DFT results

With PET-OMat-S (machine-learned potential), we obtain for YIrRh₂C in P4/mmm a mean atomic volume of 14.7 Å^3/atom.
With DFT-PBEsol, we obtain for BaCa in P-3m1 an enthalpy of formation of 0.05 eV per atom.
Calculations on RbNbO₃ in R3m with DFT (LDA) (remark: without LO-TO splitting) yield a highest optical phonon frequency at Γ of 541 1/cm.
With r²SCAN+D3(BJ), we obtain for Ca₂Ga₂S₅ in P3̄m1 (remark: without LO-TO splitting) a highest optical phonon frequency at Γ of 478 1/cm.
With DFT-PBEsol, we obtain for AuInSn in F4̄3m a mean atomic volume of 24.0 Å^3/atom.
Calculations on NiAs-type PtSn in P63/mmc with DFT-HSE06 yield a density of electronic states g(E) within roughly 0.2 eV on either side of the Fermi level of 0.298 states/eV per atom and a Fermi velocity averaged over the Fermi surface of 12.25 10⁵ m/s.
With vdW-DF, we obtain for AlGeTe₂ in R3̄m a lowest Γ-point phonon frequency excluding acoustic modes (imaginary reported as negative) of -61.83 1/cm.
Calculations on LiNbO3-type ZnTiO₃ in R3c (uniaxially strained by -0.8% along [11̄00]) with DFT-PBEsol yield a mean atomic volume of 10.2 Å^3/atom.
With MACE-MPA-0 (machine-learned potential), we obtain for MgHfZn₂ in Fm3̄m a lowest Γ-point phonon frequency excluding acoustic modes (imaginary reported as negative) of 125.8 1/cm.
With DFT-PBEsol, we obtain for ZrNbMoN3 in P-3m1 a C33 of 584.9 GPa, a C44 of 136.5 GPa, a polycrystalline Poisson's ratio ν (Hill average) of 0.283, a vL (polycrystal) of 7.954 km s⁻¹, a transverse acoustic velocity vT in polycrystalline form of 4.373 km s⁻¹ and an elastic Debye temperature θD of 660.1 K.
Calculations on TaCoSi in F4̄3m with DFT-r2SCAN yield an effective mass of electrons of 1.51 m_e.
Calculations on rock-salt SrSe in Fm-3m (-1.2% biaxial strain in the (001) plane) with DFT-r2SCAN yield a strain-induced change in total energy of 3.564 meV per atom and an average in-plane stress (σxx + σyy)/2 (tensile > 0) of -1.490 GPa.
With DFT-PBEsol, we obtain for Mg₂PbSnSe₄ in Pmm2 a transverse acoustic velocity vT in polycrystalline form of 2.246 km s⁻¹ and an elastic Debye temperature θD of 257.8 K.
With DFT-PBEsol, we obtain for Y2Rh2Cu in Immm a mean atomic volume of 18.8 Å^3/atom.
Calculations on Cs2CaCd2S4 in C2/m (-1.2% uniaxial strain along [100]) with MACE-MPA-0 (machine-learned potential) yield a strain-induced change in total energy of 0.507 meV per atom and a uniaxial normal stress (compression negative) of -0.453 GPa.
With DFT-r2SCAN, we obtain for In2AlGaTe4 in P1 a mean atomic volume of 32.7 Å^3/atom.
Calculations on SrPt₂Zn₃ in P6/mmm (shear strain of +2.25% between the [112̄0] and [11̄00] directions) with PET-MAD-S 1.6 (machine-learned potential) yield a lowest Γ-point phonon frequency excluding acoustic modes (imaginary reported as negative) of 86.70 1/cm.
With DFT-HSE06, we obtain for HgBe₃S₂Se₂ in Pmm2 (-1.6% biaxial strain parallel to (001)) a calculated minimum direct band gap of 2.361 eV.
Calculations on SnHg₃ZnS₅ in R3m with DFT-PBEsol yield a harmonic mean of the directional hole effective masses of 0.175 m_e.
Calculations on BaSr₃Ga₄In₄ in Pm with DFT-PBEsol yield a compression modulus of 42 GPa.
With PET-OMAD-S (machine-learned potential), we obtain for α-GeTe in R3m a mean atomic volume of 26.1 Å^3/atom. Experimentally, GeTe (Fm-3m) has a volume of 27.27 Å³/atom (diffraction).
Calculations on K3Zn2F7 in I4/mmm (+0.8% biaxial strain in the (100) plane) with DFT-PBEsol yield a lowest Γ-point phonon frequency excluding acoustic modes (imaginary reported as negative) of 62.57 1/cm, an average ε∞ of 2.291 and an orientationally averaged refractive index in the long-wavelength limit of 1.514.
With PBEsol+D3(BJ), we obtain for AgAlO2 in P63/mmc (+2% uniaxial strain along [0001]) a lowest Γ-point phonon frequency excluding acoustic modes (imaginary reported as negative) of 56.73 1/cm, an average ε∞ of 6.147, an orientationally averaged refractive index in the long-wavelength limit of 2.479 and a birefringence Δn (ne − no) of -0.127.
With SevenNet-0 (machine-learned potential), we obtain for Sc2InAlN4 in Cmmm a GH of 118.9 GPa, a modulus of elasticity (Hill average) of 299.6 GPa, a polycrystalline Poisson's ratio ν (Hill average) of 0.260, a vL (polycrystal) of 8.257 km s⁻¹, a transverse acoustic velocity vT in polycrystalline form of 4.702 km s⁻¹ and an elastic Debye temperature θD of 697.4 K.
Calculations on Co₆ZnGaSn₄ in P6/mmm with DFT-r2SCAN (remark: doubtful; without LO-TO splitting) yield a highest optical phonon frequency at Γ of 294 1/cm.
Calculations on TiSn₃O₈ in C222 with DFT-r2SCAN yield a compression modulus of 175 GPa.
Calculations on ordered Mg₀.₅Hg₀.₅S in Pmmn with DFT-r2SCAN yield a density ρ of 6.122 g/cm3, an average nearest-neighbour interatomic distance of 2.621 angstrom, a unit cell dimension a of 3.837 angstrom, a b of 5.264 angstrom, a cell parameter along the c axis of 7.762 angstrom and a mean Hg-site bond distance (CN = 6) of 2.763 angstrom.
With PET-OMat-S (machine-learned potential), we obtain for HfO₂ in Pca2₁ (shear strain of +1.2% between the [100] and [010] directions) a strain-induced change in total energy of 0.611 meV per atom and a shear stress of 1.463 GPa.
Calculations on V₅Zn in Cmmm with DFT-PBEsol yield a density of electronic states g(E) within roughly 0.4 eV on either side of the Fermi level of 1.144 states/eV per atom.
With DFT-r2SCAN, we obtain for SnSiO4 in Cmmm a unit cell dimension a of 6.250 angstrom, a b of 6.422 angstrom, a cell parameter along the c axis of 2.945 angstrom, a density ρ of 5.923 g/cm3 and an average nearest-neighbour interatomic distance of 1.833 angstrom.
With DFT-r2SCAN, we obtain for BiSbV2O8 in P2 (+1.5% biaxial strain in the (100) plane) a strain-induced change in total energy of 1.353 meV per atom and an average in-plane stress (σxx + σyy)/2 (tensile > 0) of 0.862 GPa.
Calculations on Be₂CdZn₂S₅ in R3m (+2% biaxial strain parallel to (112̄0)) with DFT-PBEsol yield a mean atomic volume of 18.6 Å^3/atom.